Simulation summary

r2SCAN run on cubic strontium zirconium trioxide [Pm-3m] finished: cell volume per atom = 14 Å³/atom; vs observed: SrZrO3 (Pnma): volume 13.79 Å³/atom (diffraction)
PBEsol run on Mo [Im-3m] finished: cell volume per atom = 15 Å³/atom; vs observed: volume 15.58 Å³/atom (diffraction)
SCAN run on Li6PAs [P-6m2], +1.5% biaxial strain in the (10-10) plane finished: cell volume per atom = 16 Å³/atom
MACE-MPA-0+D3(BJ) (machine-learned potential) run on Hf2SiN4 [I-42d] finished: cell volume per atom = 12 Å³/atom
PBEsol run on Al3NiRu2 [Cmmm] finished: cell volume per atom = 13 Å³/atom
GFN1-xTB (tight binding) run on beta-trisilicon tetranitride, initial structure: P63 finished: cell volume per atom = 11 Å³/atom; vs observed: volume 10.39 Å³/atom (150 K, diffraction)
MACE-MPA-0 (machine-learned potential) run on ZnHgMgS3 [P3m1] finished: cell volume per atom = 23 Å³/atom
PBE run on HfZrO4 [P-4m2], +1% uniaxial strain along [110] finished: cell volume per atom = 12 Å³/atom
PBE+D3(BJ) run on MoTaS2Se2 [P-6m2] finished: cell volume per atom = 19 Å³/atom
PBEsol run on ordered LaNi4In0.5Ga0.5 [P-6m2] finished: cell volume per atom = 15 Å³/atom
PBE run on W4Ag [I4/m] finished: cell volume per atom = 16 Å³/atom
PBE run on AlGa2TiP4 [Pm] finished: cell volume per atom = 21 Å³/atom
PBE run on InGaN2 [P4/mmm] finished: cell volume per atom = 12 Å³/atom
PBE run on Sn6Cu5Au [C2/m] finished: cell volume per atom = 20 Å³/atom
GFN1-xTB (tight binding) run on W4SSe6Te [Cm], -1.5% biaxial strain in the (100) plane finished: cell volume per atom = 18 Å³/atom
PET-MAD-S 1.6+D3(BJ) (machine-learned potential) run on β-indium triiodide, (001) biaxial strain, ε = +3% finished: cell volume per atom = 44 Å³/atom